Computed values

According to AM05, Sn<sub>12</sub>Cr (Im-3) has a V/N of 25.4 Å³ per atom.
At the WC level, Mg4RhPd2Ag (R-3m) shows a V/N of 15.9 Å³ per atom.
At the HSE06 hybrid DFT level, ordered LaIn<sub>0.25</sub>Ga<sub>0.75</sub>O<sub>3</sub> (P-1) shows a V/N of 12.4 Å³ per atom.
At the r2SCAN meta-GGA level, HgCoTi<sub>4</sub> (P4/mmm) shows a V/N of 16.3 Å³ per atom.
At the PET-OMat-S (machine-learned potential) level, AuAg<sub>2</sub>K<sub>3</sub>As<sub>2</sub> (P1) shows a V/N of 29.0 Å³ per atom.
At the r2SCAN meta-GGA level, NiPtTi<sub>2</sub>Ge<sub>2</sub> (R3m) shows a V/N of 16.2 Å³ per atom.
At the MACE-MPA-0+D3(BJ) (machine-learned potential) level, stibnite-type Bi<sub>2</sub>S<sub>3</sub> shows a V/N of 24.4 Å³ per atom. As measured, it has a volume of 25.11 Å³/atom (diffraction).
At the SOGGA11 level, CdFe<sub>4</sub>Ta (F-43m) shows a V/N of 13.9 Å³ per atom.
According to DFT (PBEsol), Hf3GeSn2 (P3m1) has a V/N of 27.1 Å³ per atom.
At the r2SCAN meta-GGA level, Ga2Al3MnY3 (No. 189) shows a V/N of 20.1 Å³ per atom.
At the r2SCAN meta-GGA level, Ni<sub>2</sub>Ge (P-62m) shows a V/N of 11.7 Å³ per atom.
At the CHGNet 0.3.0 (machine-learned potential) level, LiAg<sub>8</sub> (P-3m1) (-0.75% axial strain in the [0001] direction) shows a V/N of 17.6 Å³ per atom.
According to SevenNet-0 (machine-learned potential), NbRh2Fe (P4/mmm) has a V/N of 14.6 Å³ per atom.
At the MS1 level, PdPt<sub>2</sub>La<sub>3</sub>Mg<sub>3</sub> (P-62m) (-0.5% biaxial strain parallel to (0001)) shows a V/N of 23.2 Å³ per atom.
At the PET-MAD-S 1.6 (machine-learned potential) level, Ag<sub>5</sub>Pd<sub>4</sub> (C2/m) shows a V/N of 16.2 Å³ per atom.
According to PET-OMat-S (machine-learned potential), GaHg<sub>2</sub>AuSe<sub>3</sub>S (Cm) has a V/N of 27.1 Å³ per atom.
At the r2SCAN meta-GGA level, ordered In<sub>0.75</sub>Ga<sub>0.25</sub>P (R-3m) (at 6 GPa) shows a V/N of 18.6 Å³ per atom.
At the DFT-LDA level, RhTaBaO<sub>6</sub> (P312) shows a V/N of 14.6 Å³ per atom.
At the r2SCAN+D3(BJ) level, C<sub>7</sub>H<sub>9</sub>NO<sub>2</sub>Se (P1) shows a V/N of 9.7 Å³ per atom.
At the r2SCAN meta-GGA level, HgLiTlTe<sub>2</sub> (I-4m2) shows a V/N of 30.4 Å³ per atom.
According to r2SCAN meta-GGA, Rh3Ni3Cu (Cm) has a V/N of 12.3 Å³ per atom.
According to DFT (PBEsol), MgV2O5 (Cmcm) (at 12 GPa) has a V/N of 11.4 Å³ per atom.
At the HSE06+D3 level, C<sub>6</sub>F<sub>15</sub>P (R-3) (at 3 GPa) shows a V/N of 11.0 Å³ per atom. In the lab, C6F15P (R-3) at ambient pressure shows a volume of 12.85 Å³/atom (100 K, diffraction).
At the DFT-LDA level, CO2 (Pbcn) (at 2 GPa) shows a V/N of 10.8 Å³ per atom. As measured, CO2 (Pa-3) at ambient pressure has a volume of 14.82 Å³/atom (150 K, diffraction).
At the DFT (PBEsol) level, AlZn<sub>7</sub>Eu<sub>2</sub> (P-4m2) shows a V/N of 18.5 Å³ per atom.
At the DFT (PBEsol) level, ordered Hf<sub>1.5</sub>Ti<sub>0.5</sub>Pt<sub>3</sub> (Amm2) (-1% biaxial strain parallel to (001)) shows a V/N of 16.6 Å³ per atom.
According to rev-vdW-DF2, In3GaS4 (Cm) (+2% biaxial strain in the (100) plane) has a V/N of 26.1 Å³ per atom.
According to HSE06 hybrid DFT, AuNiAg<sub>2</sub> (P4/mmm) (at 6 GPa) has a V/N of 15.1 Å³ per atom.
According to r2SCAN meta-GGA, IrMg<sub>2</sub>Ca (Cmcm) has a V/N of 22.0 Å³ per atom.
At the rev-vdW-DF2 level, SnS<sub>2</sub> (P2<sub>1</sub>/c) shows a V/N of 27.1 Å³ per atom.
According to PET-OMat-S (machine-learned potential), SnCd<sub>2</sub>La<sub>5</sub> (I4/mcm) has a V/N of 32.4 Å³ per atom.
At the SevenNet-0 (machine-learned potential) level, CrMoN2 (P4/mmm) shows a V/N of 9.8 Å³ per atom.